Calculated properties

We ran PBEsol on ZnSc2SiO6 [P21/c, No. 14] and found that its CBM effective mass is 2.09 mₑ. We ran PBE on Ge3Si3N8 [Pm, No. 6] and found that its CBM effective mass is 0.36 mₑ. We ran r2SCAN on stannite-type GaZn2CuS4 (+1% uniaxial strain along [001]) and found that its CBM effective mass is 0.19 mₑ. When orthorhombic MgSiN2 [Pna21, No. 33] is calculated with MS2, the CBM effective mass is 0.34 mₑ. When WSSe [P3m1, No. 156] is calculated with rev-vdW-DF2 (remark: doubtful), the CBM effective mass is 0.59 mₑ. When indium aluminum antimonide (InAlSb2) [R3m, No. 160] (-1% uniaxial strain along [0001]) is calculated with PBE (remark: doubtful: the gap is so narrow that the bands may be inverted), the CBM effective mass is 0.02 mₑ. We ran LAK on PbSO3 [P21/m] (+0.75% biaxial strain in the (010) plane) and found that its CBM effective mass is 0.68 mₑ. We ran PBEsol on tantalum niobium oxide (TaNbO5) [Pm, No. 6] (+1% uniaxial strain along [001]) (remark: doubtful) and found that its CBM effective mass is 0.58 mₑ. When cubic GaP is calculated with WC, the CBM effective mass is 0.32 mₑ. As measured, GaP (F-43m) has an electron mass of 0.25 m_e (n-type, cyclotron mass, B along [100], pulsed-field cyclotron resonance). When spinel CdY2S4 [Fd-3m, No. 227] (+1.5% biaxial strain in the (001) plane) is calculated with r2SCAN, the CBM effective mass is 0.26 mₑ. We ran r2SCAN+rVV10 on W3MoO12 [P4] (remark: doubtful) and found that its CBM effective mass is 0.28 mₑ. We ran PBEsol on BiNbO4 [Cmmm] and found that its CBM effective mass is 0.52 mₑ. We ran PBE on Al3P2As [P3m1, No. 156] and found that its CBM effective mass is 0.33 mₑ. We ran PBE on BaSrZr2O6 [P4/mmm] and found that its CBM effective mass is 0.51 mₑ. When Cd2I3Cl [R-3m, No. 166] (+0.8% biaxial strain in the (0001) plane) is calculated with vdW-DF-cx, the CBM effective mass is 0.43 mₑ. When Ga2ScBN4 [P3m1] (on the lattice of Ga2AlBN4) is calculated with rev-vdW-DF2, the CBM effective mass is 0.58 mₑ. When cubic PbCsBr3 [Pm-3m, No. 221] (-0.75% biaxial strain in the (001) plane) is calculated with LDA, the CBM effective mass is 0.16 mₑ. When zirconium oxide (ZrO2) [I41/amd, No. 141] (on the lattice of TiO2) is calculated with SCAN, the CBM effective mass is 0.48 mₑ. When calcium zinc oxide (CaZnO2) [R3m, No. 160] is calculated with PBEsol, the CBM effective mass is 0.26 mₑ. When Pb2Cs2Cl3I3 [P-4m2, No. 115] is calculated with PBE, the CBM effective mass is 0.51 mₑ. We ran PBEsol on Cr3Na3GeO8 [P2/m, No. 10] (+2% uniaxial strain along [010], other dimensions held) and found that its CBM effective mass is 0.99 mₑ. When magnesium hafnium tin oxide (Mg2HfSnO6) [Fm-3m, No. 225] (at 4.5 GPa) is calculated with optB88-vdW, the CBM effective mass is 0.28 mₑ. We ran WC on ZnCdC2O6 [R-3] and found that its CBM effective mass is 0.68 mₑ. We ran PBE on magnesite (MgCO3) [R-3c] (+3% biaxial strain in the (11-20) plane, other dimensions held) and found that its CBM effective mass is 1.07 mₑ. We ran r2SCAN+D3(BJ) on Ag2KPS4 [I-42m, No. 121] and found that its CBM effective mass is 0.26 mₑ. When KLiTa2O6 [Cmmm] is calculated with r2SCAN, the CBM effective mass is 0.42 mₑ. We ran MS2 on HfPtS4 [P2/m] and found that its CBM effective mass is 0.45 mₑ. When baddeleyite-type TiO2 is calculated with PBEsol, the CBM effective mass is 1.85 mₑ. Measurements on TiO2 (anatase, I41/amd) find an electron mass of 1 m_e (approximate). We ran PBEsol on Li2H2SeO5 [P21, No. 4] (-1.6% uniaxial strain along [001]) and found that its CBM effective mass is 0.76 mₑ. When LiBS2 [P3m1, No. 156] (+2% uniaxial strain along [0001], other dimensions held) is calculated with LDA, the CBM effective mass is 0.39 mₑ. When HfSi2O6 [C222] (+3.6% shear strain between [100] and [010]) is calculated with LDA, the CBM effective mass is 0.56 mₑ. We ran PBEsol on cadmium indium sulfide (CdIn2S4) [Fd-3m, No. 227] and found that its CBM effective mass is 0.11 mₑ. In experiments on it, the electron mass is 0.19 m_e (single crystal, density-of-states mass from Seebeck and Hall measurements).